Formula, Symmetry, Case, Theory, Remark, Result, observed
Sr3Hg, Fm-3m, -, PET-OMAD-S (machine-learned potential), without LO-TO splitting, top optical phonon 117 cm⁻¹, -
cinnabar (mercury sulfide), P3221, -, PET-MAD-S 1.6+D3(BJ) (machine-learned potential), -, lowest optical phonon at the zone centre (negative if imaginary) 38.45 cm⁻¹, -
silver metasilicate, Pmmn, -, DFT-PBEsol, -, lowest optical phonon at the zone centre (negative if imaginary) 36.09 cm⁻¹, -
Janus SnSSe, P3m1, +1.2% uniaxial strain along [11-20], PBE+D3(BJ), -, lowest optical phonon at the zone centre (negative if imaginary) 141.2 cm⁻¹, -
CoNiAl, I4mm, +1.5% uniaxial strain along [110], DFT-PBE, -, mean transverse strain -0.468 %, -
NaAgLi2H8N4, C2, +3.6% uniaxial strain along [001], DFT-PBEsol, -, mean electron mass 0.56 electron masses, -
ZnS, R3m, -, DFT-HSE06, -, computed band gap 3.51 eV, ZnS (phase not stated): band gap = 3.7 eV (298 K)
cubic CsMnF3, Pm-3m, -, PBEsol0, not the ground state, largest spin moment on one atom 4.663 μB, "ordered moment = 4.77 μB (for Mn, 10 K, neutron powder diffraction)"
TaNbO5, Pm, -, rev-vdW-DF2, -, computed band gap 1.76 eV, -
tetragonal zirconia, -, -3.6% biaxial strain in the (110) plane, DFT-PBE, -, mean electron mass 0.73 electron masses, -
germanium dioxide, C2221, -, DFT-PBEsol, -, mean electron mass 0.50 electron masses, -
Ca4Cr6ReO16, C2, -, PBE+U, -, energy of formation -2.40 eV per atom, -
ordered Sn0.25Si0.25Ge0.5, Fmm2, +2% biaxial strain in the (001) plane, PET-OMAD-S (machine-learned potential), -, "energy relative to the unstrained cell 6.513 meV/atom; mean in-plane stress, positive in tension 1.925 GPa", -
BiSbSe3, -, "2D form, +1% biaxial strain in its plane", DFT-r2SCAN, doubtful, ionization potential 5.91 eV, -
NiAs-type niobium monosulfide, P63/mmc, +3% biaxial strain in the (0001) plane, DFT-r2SCAN, -, volume 16.2 Å³ per atom, unstrained NbS (P63/mmc): volume = 15.42 Å³/atom (diffraction)
YPbPS, P4/mmm, -1.5% biaxial strain in the (001) plane, PW91, doubtful, density of states within about 0.2 eV of the Fermi level 0.048 states/eV per atom, -
iron digermanide, Fmmm, -2% biaxial strain in the (110) plane, DFT-PBEsol, -, longest distance from Fe to its first shell of neighbours 2.515 Å; strain normal to the (110) plane 1.124 %, -
WC-type niobium nitride, -, at 12 GPa, DFT-PBE, -, volume 10.7 Å³ per atom, NbN (P-6m2) at ambient pressure: volume = 10.44 Å³/atom (diffraction)
Au2ZnSiS4, I-42m, at 2 GPa, PET-OMAD-S (machine-learned potential), -, volume 19.6 Å³ per atom, -
Hf3Si3N8, C2, -, MACE-MPA-0+D3(BJ) (machine-learned potential), without LO-TO splitting, top optical phonon 878 cm⁻¹, -
Mg2AsCl, R3m, -, PBE+D3(BJ), -, volume 25.5 Å³ per atom, -
MgAg2Au, Fm-3m, -, DFT-PBE, -, density of states within about 0.2 eV of the Fermi level 0.302 states/eV per atom; mean Fermi velocity 12.30 10⁵ m/s, -
RuSi2, Fm-3m, on the lattice of NiSi2, PET-MAD-S 1.6 (machine-learned potential), -, elastic constant C11 349.2 GPa; elastic constant C12 311.1 GPa; elastic constant C44 -11.94 GPa, -
Zr2TaNb2N5, Imm2, +1% uniaxial strain along [100], DFT-r2SCAN, -, longest distance from N to its first shell of neighbours 2.307 Å; mean transverse strain -0.344 %, -